crystal, symmetry, case, measured, theory, remark, result
Ba2IrAgN, P4/mmm, -, -, MVS, -, mean density of states in a window of roughly ±0.4 eV centred on EF 0.385 states/eV per atom
Gd4PdGa12, Im-3m, "Sn substituting for Ga (9-fold site), 1 in 24", -, DFT (PBEsol), doubtful, substitution energy 0.28 eV
Zn3V2O8, "Cmce, orthorhombic", "Ti substituting for vanadium, substitution level 1/4", "undoped Zn3V2O8 (Cmce): band gap 2.96 eV (powder, UV-vis absorption edge with integrating sphere)", HSE06 hybrid DFT, "doubtful: a hybrid seldom loses a moment, so this one has probably kept a false state from its start", computed width of the largest electronic gap close to EF 3.861 eV; computed energy of the lowest unoccupied state relative to the highest occupied state 0.000 eV; total spin magnetic moment of the cell 0.001 Bohr magnetons; largest local spin magnetic moment μ_spin 0.137 Bohr magnetons
LaNi2Zn5(010) slab, "Immm, orthorhombic", 3.6 Å thick layer, -, r²SCAN+rVV10, -, γ_surf 1.44 J/m^2
Nb2Mo3, "R-3m, rhombohedral", -, -, MACE-MPA-0 (machine-learned potential), without LO-TO splitting, highest phonon wavenumber at q = 0 (without LO–TO splitting) 235 cm⁻¹
Li2TeI6, -, sheet, -, HISS, -, EA 4.07 eV
Hf2PdNi3Al2(11-20) slab, "P3m1, trigonal", 10.2 Å thick layer, -, DFT (PBEsol), -, vacuum work function 4.49 eV
Cs2TiBr5I, I4mm, "(100) surface, 3.8 Å film", -, HSE06 hybrid DFT, -, IP 6.64 eV
VIr2Zn, "P4/mmm, tetragonal", -, -, DFT (PBEsol), -, mean density of states in a window of roughly ±0.2 eV centred on EF 0.750 states/eV per atom; average band velocity magnitude at EF 5.055 10⁵ m/s; VRH shear modulus G 104.3 GPa; Young's modulus E in the Hill approximation 274.9 GPa; elastic tensor component C11 433.9 GPa; elastic tensor component C12 131.5 GPa
Cr4AgZnTe2Se6, "R3m, rhombohedral", -, -, PET-OMat-S (machine-learned potential), -, volume 22.8 Å3/atom
Tl5BiTe4, -, "(110) film, about 9 Å thick (on the ordered crystal's own axes), with Rb for the outermost Tl", -, HSE12s, -, computed band gap Eg 1.31 eV
FePtCu2, "I-4m2, tetragonal", "Ag substituting for Pt, substitution level 1/8", -, MACE-MPA-0 (machine-learned potential), -, substitution energy 1.39 eV
SbSeCl, "R-3m, rhombohedral", -, -, PBEsol+D3(BJ), -, hole eff. mass (directional harmonic avg.) 1.271 m₀
Ba2LaPd4Sn3, "C222, orthorhombic", "Sr substituting for Ba, substitution level 1/6", -, HSE06 hybrid DFT, -, mean density of states in a window of roughly ±0.4 eV centred on EF 0.464 states/eV per atom
Sc3Ru2PdIn3(10-10) slab, "P-62m, hexagonal", 6.6 Å thick layer, -, PBEsol+DMFT, -, largest paramagnetic-state d-shell local moment at long times 0.106 Bohr magnetons; largest instantaneous d-electron local moment 1.472 Bohr magnetons; ratio of the quasiparticle effective mass to the band mass 1.051
InGa2TeSe2, "Cm, monoclinic", "2D sheet, layer number N = 1", -, HSE06+D3(BJ), doubtful, EA 3.66 eV
BiSb2GaSe6, -, "neutral Se on the Sb site (6-fold site) in a sheet, 20-atom supercell", -, GAM, doubtful, vacuum work function 5.34 eV
In3GaSe2S2, "Pm, monoclinic", "As substituting for S (site 1 of 4), substitution level 1/8", -, SevenNet-l3i5 (machine-learned potential), doubtful: it includes the strain energy of another functional's geometry, substitution energy 1.41 eV
CuAuSn, "F-43m, cubic", "neutral vacancy on the Sn sublattice, 24-atom supercell", -, DFT-LDA, doubtful, mean density of states in a window of roughly ±0.4 eV centred on EF 0.379 states/eV per atom
Ga2AlBAs4, "Cm, monoclinic", "neutral Al on the B site, 48-atom supercell", -, r²SCAN+D4, -, computed width of the largest electronic gap close to EF 0.990 eV; computed energy of the lowest unoccupied state relative to the highest occupied state 0.990 eV
Sb2SSeTe, "Cm, monoclinic", -, -, HSE06+D3, -, computed lowest direct band-gap energy E_dir 0.665 eV
Sc2Rh5AlB2, "P4/mbm, tetragonal", "neutral vacancy on the Sc sublattice, 40-atom supercell, referenced to the pure elements", -, optB88-vdW, doubtful: it includes the strain energy of another functional's geometry, defect formation energy 3.72 eV
Ir2BiO6, "P-31m, trigonal", -, -, HISS, not the ground state, largest local spin magnetic moment μ_spin 0.773 Bohr magnetons
Pt3Cu2Al10, "C2/m, monoclinic", "neutral native Al interstitial, 45-atom supercell, referenced to the pure elements", -, r²SCAN+SOC, doubtful: it includes the strain energy of another functional's geometry, defect formation energy -0.03 eV